Calculated properties

HSE06 hybrid DFT gives the (110) surface of ZnTe [F-43m] (4.3 Å film) a computed VBM–CBM gap of 3.25 eV. Measurements on bulk ZnTe (cubic, F-43m) find a band gap of 2.26 eV (300 K). rSCAN predicts that SnPbGe2Si2 [Cm] has a computed VBM–CBM gap of 0.00 eV. HSE06@PBE predicts that AlInPAs(11$\bar{2}$0) [R3m, #160] (t$_{film}$ = 10.3 Å) has a computed VBM–CBM gap of 1.51 eV. HSE06@PBE gives BAlNP(11$\bar{2}$0) [R3m, #160] (t$_{film}$ = 6.3 Å) a computed VBM–CBM gap of 2.26 eV. HSE06@PBE predicts that a (10$\bar{1}$0) thin film of Zn$_3$Cd$_2$MgO$_6$ (approximately 10 Å in thickness, {11-20}-oriented in the parent hexagonal frame, mercury in place of the outermost cadmium) has a computed VBM–CBM gap of 2.58 eV. HSE06 hybrid DFT gives GaSc$_2$Y$_3$N$_6$ [P2/m, #10] a computed VBM–CBM gap of 1.43 eV. PBEsol+D3(BJ) predicts that the (001) surface of Sr2CuO3 [Immm] (18.8 Å film) has a computed VBM–CBM gap of 0.00 eV. Measurements on bulk Sr2CuO3 (single-chain cuprate, Immm) find a band gap of 1.5 eV. GGA-PBE predicts that the (0001) surface of corundum-type In2O3 [R-3c] (7.3 Å film) has a computed VBM–CBM gap of 1.65 eV. Experiment gives bulk In2O3 (corundum type, R-3c) a band gap of 3.0 eV (approximate). B3LYP+D3(BJ) gives In$_4$CdAs$_4$Se [R3m, #160] a computed VBM–CBM gap of 0.33 eV. GGA-PBEsol predicts that Ga$_2$NP(11$\bar{2}$0) [P3m1, #156] (t$_{film}$ = 5.3 Å) has a computed VBM–CBM gap of 1.02 eV. HSE06@PBE gives WMoTe4 [Pmmn] a computed VBM–CBM gap of 1.16 eV. DFT-LDA predicts that a sheet of Ti2CO2 [I-4m2] (2 layers) has a computed VBM–CBM gap of 0.91 eV. GGA-PBEsol predicts that Cd$_2$AsCl(11$\bar{2}$0) [P3m1, #156] (t$_{film}$ = 4.4 Å) has a computed VBM–CBM gap of 1.75 eV. HSE06@PBE predicts that 2H-SiC [P63mc] has a computed VBM–CBM gap of 3.20 eV. Experimentally, it has a band gap of 3.3 eV (2H). HSE06@PBE gives Mg2ZnO3 [C2/m] a computed VBM–CBM gap of 4.65 eV. optB88-vdW gives CuNiCo(100) [Imm2, #44] (t$_{film}$ = 4.9 Å) a computed VBM–CBM gap of 0.00 eV.